At the PBEsol level, HfO8Si3 [Fmm2, no. 42] (pressure: 1.5 GPa) shows a computed bandgap energy of 5.0 eV.
At the MS2 level, Cs2PtSi2 [P-3m1, no. 164] shows an atomic volume of 44 Å³/atom.
According to r2SCAN, AgCu5Sn2 [Pmm2, no. 25] ((001) plane strained biaxially by -0.8%) has an average DOS within approximately ±0.2 eV of the Fermi level of 0.244 states/eV per atom and a ⟨σ_∥⟩ (tension positive) of -1.156 GPa.
According to SevenNet-0 (machine-learned potential), O4Sr2W [I4/mmm, no. 139] (pressure: 6 GPa) has an atomic volume of 15 Å³/atom.
At the HSE06@PBE level, BiK2NbO6 [Fm-3m, no. 225] shows a computed bandgap energy of 2.2 eV.
According to r2SCAN, SnO2 (tin dioxide) [P3221, no. 154] has a computed bandgap energy of 2.4 eV. In the lab, SnO2 (phase not stated) shows a band gap of 3.5 eV (approximate value, undoped n-type).
At the HSE06@PBE level, HfGeO4 (hafnium germanate) [P-4m2, no. 115] shows a computed bandgap energy of 2.3 eV.
According to PBE, Cl5K4Na [R-3m, no. 166] has an atomic volume of 30 Å³/atom.
At the PBE level, Cd2AsCl [R3m] (+2.4% biaxial strain in the (0001) plane) shows an E_strain of 8.315 meV per atom and a ⟨σ_∥⟩ (tension positive) of 1.747 GPa.
According to EAM (force field), PtCu5Al2 [R-3m] has an atomic volume of 13 Å³/atom.
At the AM05 level, NiPd [R-3m, no. 166] shows a magnetization M of 0.5 μB/atom.
At the PBEsol level, CTaTi [P3m1, no. 156] shows a ρ_calc of 10.16 g/cc, an avg. NN distance r_NN of 2.135 Å, a lattice parameter a of 3.052 Å, a lattice parameter c of 4.881 Å and a ⟨d_NN⟩ (Ti site, 3-fold coordination) of 2.120 Å.
According to PBEsol, AuBi3 [P4/mmm, no. 123] (pressure: 4 GPa) has an atomic volume of 28 Å³/atom.
According to PBE, TaV2MoO6 [R3] (+1% uniaxial strain along [0001], other dimensions held) has a magnetization M of 0.3 μB/atom.
According to PBEsol, Fe3Ni [Fm-3m] (at 12 GPa) has an atomic volume of 11 Å³/atom.
According to SevenNet-0+D3(BJ) (machine-learned potential), alpha-silicon nitride ((0001) plane strained biaxially by +2.4%) has an atomic volume of 11 Å³/atom. Experiment gives unstrained Si3N4 (P31c) a volume of 10.49 Å³/atom (diffraction).